| compound | space group | system | method | remark | result | measured |
|---|---|---|---|---|---|---|
| Mg2 O6 Si1 Ti1 | R3, no. 146 | neutral Mg_{Ti} center, 40-atom cell, from the pure elements | PBE | - | energy of formation 6.21 eV | - |
| ordered In0.5Ga0.5As | P3m1, no. 156 | (11-20)-oriented surface, 4.2 Å film | PBE | - | ionization potential (IP) 5.40 eV | - |
| PaSO | F-43m | (110) surface, 4.2 Å film | r2SCAN | doubtful: the cells may differ in a second way, such as a distortion that only some of them made, so their differences needn't come from the stated change | electron work function 3.72 eV | - |
| Co | Fm-3m, no. 225 | (111)-oriented surface, 12.2 Å film | PBE | - | surface energy 2.09 J m⁻² | Co (Fm-3m): mean surface energy 2.282 J/m² (high temperature, near melting point) |
| Al1 Co1 | R-3m, no. 166 | - | PBEsol | - | electronic DOS in a window of about ±0.2 eV centered on the Fermi energy 0.919 states/eV per atom; avg. Fermi velocity vF 3.384 10⁵ m/s; spin polarisation near the Fermi level -29.36 %; maximum atom-resolved spin moment 0.662 μ_B | - |
| cuprite-type Ag2O | - | (111)-oriented surface, 8.1 Å film | WC | - | surface energy 0.65 J m⁻² | - |
| cubic Li2S | - | (110)-oriented surface, 6.0 Å film | PBE | - | surface energy 0.52 J m⁻² | - |
| Sb4Se3Te3 | P-1 | (110) surface, 14.0 Å film | HSE06 | - | calculated Eg 0.73 eV | bulk Sb2Se1.5Te1.5 (alloy): optical gap 0.09 eV (optical properties) |
| Ga1 In5 Se6 | Cm, no. 8 | - | PBE+D3 | - | electron effective mass m* 0.07 m_0 | - |
| Mg1 N2 Ti1 | Pnma, no. 62 | - | PBE | - | enthalpy of formation -1.31 eV/atom | - |
| ordered AlP0.75As0.25 | Amm2, no. 38 | - | HSE03 | - | calculated Eg 1.89 eV | - |
| ordered Ta0.5Nb0.5C | P-6m2, no. 187 | (11-20)-oriented surface, 3.7 Å film | LDA | - | electronic DOS in a window of about ±0.2 eV centered on the Fermi energy 0.343 states/eV per atom | - |
| ordered Mg0.4Zn0.6S | Cm, no. 8 | neutral V_{Zn} center (site 2 of 3), 30-atom cell, from the pure elements | PBEsol | doubtful | energy of formation 4.45 eV | - |
| Au3 Cr1 | Pm-3m, no. 221 | (111)-oriented surface, 7.0 Å film | PBEsol | - | spin polarisation near the Fermi level 35.99 %; maximum atom-resolved spin moment 3.779 μ_B | - |
| CoPtPdNi | P4mm | (110) surface, 3.8 Å film | PBEsol | - | magnetization M 0.89 Bohr magnetons per atom | - |
| ordered CdS0.4Se0.4Te0.2 | I-4m2, no. 119 | - | SevenNet-0 (machine-learned potential) | - | elastic constant C44 16.85 GPa; Poisson's ratio (Voigt–Reuss–Hill average) 0.368; longitudinal wave speed cL in a polycrystal 3.429 km s⁻¹; isotropic aggregate VS 1.565 km s⁻¹; Debye temperature derived from elastic moduli 169.8 K | - |
| C3 Mo2 Ta1 | P-6m2, no. 187 | - | optB88-vdW | - | electronic DOS in a window of about ±0.4 eV centered on the Fermi energy 0.401 states/eV per atom | - |
| I2 Pb1 | P42/mnm, no. 136 | (001)-oriented surface, 9.5 Å film | HSE06@PBE | - | EA 3.58 eV | - |
| ordered BiSbSe0.5Te2.5 | R3m, no. 160 | - | PET-OMAD-S+D3(BJ) (machine-learned potential) | - | bulk elastic modulus 46 GPa | - |
| ZrSnS2Se2 | - | sheet | HSE06 | doubtful | ionization potential (IP) 6.46 eV | - |
| rhombohedral Sb2Se3 | - | isolated sheet, 1 layer | rev-vdW-DF2 | - | ionization potential (IP) 5.60 eV | Sb2Se3 (orthorhombic, Pbnm setting, Pnma): ionisation energy 5.13 eV ((100) face, XPS valence band edge and secondary electron cut-off) |
| Rh3 Ti1 | Pm-3m, no. 221 | neutral V_{Rh} center, 32-atom cell, Ti-rich | PBEsol | - | energy of formation 1.98 eV | - |
| keatite (SiO2) | - | - | MACE-MPA-0+D3(BJ) (machine-learned potential) | doubtful: it relaxed to a cell whose proportions differ from the given one's by over 8% | volume 13.5 Å3/atom | volume 13.22 Å³/atom (293 K, diffraction) |
| Lu1 O4 Ta1 | P2/c, no. 13 | Hf_{Ta} center, 1 in 4 | WC | doubtful | net spin magnetic moment per cell 0.001 μ_B; maximum atom-resolved spin moment 0.000 μ_B | - |
| Ni1 Si1 | Pmmn, no. 59 | (100)-oriented surface, 7.4 Å film | r2SCAN | - | electronic DOS in a window of about ±0.2 eV centered on the Fermi energy 0.416 states/eV per atom | - |
| C1 Ge3 Si3 Sn1 | R3m, no. 160 | - | PBE | - | lattice parameter a 3.873 Å; c-axis lattice parameter 38.06 Å | - |
| ordered In0.5Al0.5P0.5As0.5 | R3m, no. 160 | neutral O_{i} center, 28-atom cell, from the pure elements | revTPSS | doubtful: it includes the strain energy of another functional's geometry | energy of formation -2.56 eV | - |
| ordered Sn0.5Ge0.25Si0.25O2 | C2/m, no. 12 | - | RPBE | - | enthalpy of formation -1.61 eV/atom | - |
| Cd1 Ge1 I4 | Pm, no. 6 | isolated sheet, 1 layer | LDA | - | EA 4.27 eV | - |
| In2Ga2AlAs5 | R3m | - | revPBE | - | calculated energy gap between occupied and unoccupied states 0.035 eV | - |
| GaAl2Sb3 | P3m1 | P substituting for Sb (next to 1 Al and 3 Ga), 1 in 12 | B3LYP | - | calculated largest spacing between adjacent energy levels near the Fermi level 1.279 eV; calculated energy gap between occupied and unoccupied states 1.279 eV | - |
| B2 C1 Ni2 Y1 | I4/mmm, no. 139 | neutral B_{i} center, 30-atom cell, from the pure elements | SevenNet-0 (machine-learned potential) | - | energy of formation 1.14 eV | - |